First-principles data

Calculations on barium vanadium fluoride (Ba3VF10) (Cmcm, #63) with PBE+U yield a largest on-site spin moment of 1.040 μ_B.
With DFT (PBEsol), we obtain for barium zirconium titanium oxide (Ba2ZrTiO6) (P4/mmm, #123) (sheared by +1.2% between the [100] and [001] axes) a mean nearest-neighbour distance of 2.168 Å, a shortest O–X distance (X in the first shell) of 1.937 Å and a longest center-to-vertex distance in the O coordination polyhedron of 2.128 Å.
With r2SCAN+rVV10, we obtain for LiCuF2 (P4/mmm) (remark: doubtful) an electronic DOS in a window of about ±0.2 eV centered on the Fermi energy of 0.117 states/eV per atom.
With PET-OMat-S (machine-learned potential), we obtain for Cd2STe (P3m1, #156) (at a pressure of 1.5 GPa) a mean atomic volume of 30 A^3/atom.
Calculations on cadmium copper aluminum oxide (CdCuAl4O8) (F-43m, #216) ((001) plane strained biaxially by +2%) with DFT (PBE) yield a magnetization M of 0.1 μ_B/atom.
With DFT (PBEsol), we obtain for VNbC2 (R-3m) (on the lattice of TaNbC2) an electronic DOS in a window of about ±0.2 eV centered on the Fermi energy of 0.492 states/eV per atom and a mean magnitude of the group velocity on the Fermi surface of 4.369 10⁵ m/s.
Calculations on rutile-type SiO2 with PBE+D3(BJ) yield a mean atomic volume of 8 A^3/atom. As measured, it has a volume of 7.76 Å³/atom (diffraction).
With r2SCAN meta-GGA, we obtain for a sheet of MgSnBr6 a CBM depth below vacuum of 5.2 eV.
Calculations on ScVBr6 (P-31m) with vdW-DF-cx yield an enthalpy of formation of -1.7 eV per atom.
With GW (G₀W₀@PBE), we obtain for BN (F-43m) a calculated lowest direct band-gap energy E_dir of 11.00 eV. Experimentally, BN (hexagonal (h-BN), P63/mmc) has a smallest direct gap of 6.4 eV (film, 300 K, photocurrent spectroscopy).
With DFT (PBE), we obtain for Fe3CoB4 (Pm) a mean atomic volume of 8 A^3/atom.
With GFN1-xTB (tight binding), we obtain for Sn4Ge7Si (P3m1, #156) a mean atomic volume of 27 A^3/atom.
Calculations on the Fe-Co-Ni compound Fe2Co3Ni3 (P4mm, #99) (under uniaxial strain of -2.25% in the [110] direction) with DFT (PBEsol) yield a mean atomic volume of 10 A^3/atom.
Calculations on Na3Au (Fm-3m) with DFT (PBEsol) yield a C44 of 16.95 GPa and a Voigt-Reuss-Hill Poisson ratio ν_VRH of 0.347.
Calculations on a sheet of Mo2SSe3 with HSEsol yield a calculated bandgap energy of 2.1 eV.
With PET-OMat-S (machine-learned potential), we obtain for TiCrN2 (P3m1) a C44 of 42.85 GPa, a Voigt-Reuss-Hill Poisson ratio ν_VRH of 0.379, a longitudinal acoustic velocity (polycrystalline average) of 7.267 km/s, a v_t (polycrystal) of 3.203 km/s and an elastic-constant Debye temperature T_D of 477.8 K.
With revPBE, we obtain for the Ag-In-Bi compound Ag3In3Bi2 (Pm, #6) a calculated bandgap energy of 0.0 eV.
Calculations on SrAgOF (P4/nmm, #129) (at a pressure of 2 GPa) with PET-OMat-S (machine-learned potential) (remark: without LO-TO splitting) yield a highest optical phonon frequency at Γ of 373 cm⁻¹.
With DFT-LDA, we obtain for Ga2Se2Te (R3m, #160) a lowest Γ-point phonon frequency excluding acoustic modes (imaginary reported as negative) of -34.47 cm⁻¹.
Calculations on lithium aluminum hydride (LiAlH4) (P-43m, #215) with DFT (PBEsol) yield a cell parameter a of 4.006 Å, a density of 0.980 g/cm³, a mean nearest-neighbour distance of 1.665 Å, a shortest Li–X distance (X in the first shell) of 1.840 Å and a longest center-to-vertex distance in the Li coordination polyhedron of 1.840 Å. As measured, LiAlH4 (monoclinic, P21/c) has a density of 0.917 g/cm³.
Calculations on molybdenum chromium silicide (Mo3Cr3Si2) (R32, #155) (under uniaxial strain of -1.5% in the [0001] direction) with DFT (PBEsol) yield an avg. transverse strain ε_T of 0.435 %.
With DFT-LDA, we obtain for ScSbSeTe2 (R3m, #160) an electronic DOS in a window of about ±0.2 eV centered on the Fermi energy of 0.021 states/eV per atom, a G_VRH of 29.09 GPa, an E_VRH of 72.03 GPa, a C11 of 90.37 GPa, a C12 of 25.21 GPa and a C13 of 28.18 GPa.
With PBE0, we obtain for Pb3ZrTi2O9 (P4mm) (+2.4% uniaxial strain along [001], other dimensions held) a calculated bandgap energy of 3.9 eV.
With DFT (PBE), we obtain for scandium zinc oxide (Sc2ZnO4) (R3m, #160) a mean atomic volume of 13 A^3/atom.